Simulation summary

With r²SCAN, we obtain for orthorhombic NaTa$_{11}$B$_4$Bi$_2$ in Pmm2, No. 25 a modulus of rigidity of 55 GPa and an E-modulus of 143 GPa.
With r²SCAN, we obtain for monoclinic neodymium tantalate in P2$_1$/c, No. 14 a cell volume per atom of 13.2 Å^3/atom. In experiments on NdTaO4 (C2/c), the volume is 13.12 Å³/atom (diffraction).
Calculations on the (001) surface of Ni9Pd2B10 in C2/m with RPBE (remark: on (001), next to Pd) yield a RPBE activation energy for CH$_4$ dissociation from the gas phase of 1.55 eV, a RPBE transition-state energy for CH$_4$ dissociation of 1.55 eV and a final-state energy E$_{FS}$ for CH$_4$ dissociation (adjacent fragments, RPBE) of 1.17 eV.
Calculations on monoclinic AgAuSe in C2/m, No. 12 with r²SCAN yield a cell volume per atom of 22.1 Å^3/atom.